First-principles data

Sc3In2Se6 (C2/m) by r2SCAN+rVV10 => ω$_p$ (E ∥ a) 2.11 eV, plasma frequency along the b axis 1.70 eV, intraband plasma frequency for c-axis polarisation 2.64 eV, highest Drude plasma frequency along any direction 2.68 eV
Hf2AlC MAX phase (P63/mmc) by r²SCAN => G 114 GPa, Young's modulus 272 GPa
palladium phosphide (Pd$_3$P) (I$\bar{4}$) by r²SCAN => magnetic moment 0.00 μ_B/atom
Bi$_3$AsSe$_3$ (P2$_1$/m) by r²SCAN => G 12 GPa, Young's modulus 30 GPa
indium monoxide (I4/mmm) by HSEsol => computed E$_g$^dir 1.74 eV, computed band gap with SOC 1.74 eV, calculated density 6.15 g/cc, formation energy ΔE$_{cp}$ relative to the most competing phases 7 meV/atom
cesium samarium cadmium selenide (CsSmCdSe$_3$) (Cmcm), (041)-oriented surface by r2SCAN+rVV10 => surface energy per unit area 0.48 J/m2
Sr2Ir2Ge (C2/c) by r²SCAN => magnetic moment 0.00 μ_B/atom
ferropseudobrookite (iron dititanate) by Meep, on r2SCAN+U with the gap of HSE06 => ER of the wire-grid polarizer (WGP) at 193 nm 45.7 dB, optical transmission through the wire-grid polarizer (WGP) at 193 nm 28 %
NbCrSi (P-62m) by r²SCAN => magnetic moment 0.73 μ_B/atom
sodium dititanate (C2/m) by HSE => ΔH$_f$ -2.75 eV per atom [observed: Na2Ti2O5 (orthorhombic): formation enthalpy -2539.7 kJ/mol (298.15 K)]
Zn$_4$B$_6$O$_{13}$ (I$\bar{4}$3m), bands: hse06, direction: fastest, kelvin: 300, field: 300, length: 50, mass: 0.335, alpha: 0.47 by ensemble Monte Carlo (on r2SCAN's valleys corrected by HSE06, with an input set by hand) (remark: with an input chosen by hand) => electron v$_d$ (300 kV/cm) 1.70 10⁷ cm/s, average electron energy at 300 kV/cm 0.103 eV, mean electron velocity over the first 50 nm of travel (E = 300 kV/cm) 1.65 10⁷ cm/s, μ$_e$ along the field (Monte Carlo) 160 cm²/(V s)
NbSe2Br2 (P-1) by r2SCAN+rVV10 => mean atomic volume 26.1 Å3/atom [observed: volume 26.08 Å³/atom (diffraction)]
hafnium aluminum oxide (Hf$_3$AlO) (Cmcm) by GGA-PBEsol => mean atomic volume 16.2 Å3/atom
barium chromium oxide (Ba$_5$Cr$_5$O$_{14}$) (P$\bar{3}$m1), (01$\bar{1}$1)-oriented surface by r²SCAN => surface energy per unit area 0.87 J/m2
ZrGeO$_3$ (R$\bar{3}$) by strained cells' stresses (r2SCAN+rVV10) => P-wave modulus M as provided to AMSET 76 GPa
AgCdAlTe3 (I-42d) by r²SCAN => mean atomic volume 32.1 Å3/atom
beta-magnesium molybdate, gap: G0W0, wavelength: 589, thickness: 500 by r²SCAN => computed E$_P$ at the smallest direct gap 0.00 eV
zinc indium telluride (Zn$_3$In$_2$Te$_6$) (R3) by HSE => computed E$_g$^dir 1.58 eV, computed band gap with SOC 1.30 eV, calculated density 5.54 g/cc, formation energy ΔE$_{cp}$ relative to the most competing phases 17 meV/atom
intermetallic Ba$_6$PtAu (P$\bar{3}$1c) by r²SCAN => calculated density 4.86 g/cc, formation energy ΔE$_{cp}$ relative to the most competing phases 7 meV/atom, E$_{coh}$ per atom 3.17 eV per atom, density of states at the Fermi level 0.68 per eV per atom
yttrium carbide (Y$_4$C$_7$) (P2$_1$/c) by r²SCAN => mean atomic volume 14.5 Å3/atom
strontium aluminum germanide (Sr$_2$Al$_7$Ge) (P4mm) by anisotropic Eliashberg theory in r2SCAN => T$_c$ (anisotropic Eliashberg, r2SCAN) 1.0 K
hafnium zirconium nitride (HfZr$_4$N$_4$) (I4/m) by r2SCAN, at 300 K with vibrations => V(300 K) from r2SCAN with phonon contributions 13.45 Å3/atom
(032)-oriented wurtz-kesterite Li$_2$ZnSnS$_4$ surface by r²SCAN => surface energy per unit area 0.45 J/m2
cadmium uranate (R$\bar{3}$m) by HSE => ω$_{max}$(Γ) in HSE06 without LO-TO splitting 701 1/cm, dS/dΩ of the strongest Raman line with ω > 50 cm⁻¹ (HSE06) 974.2 10⁻⁹ per cm and steradian, HSE06 Raman efficiency summed over all non-longitudinal modes above 50 cm⁻¹ 2477.4 10⁻⁹ per cm and steradian, area of the most intense Raman band as a percentage of the total spectral area (HSE06) 39 %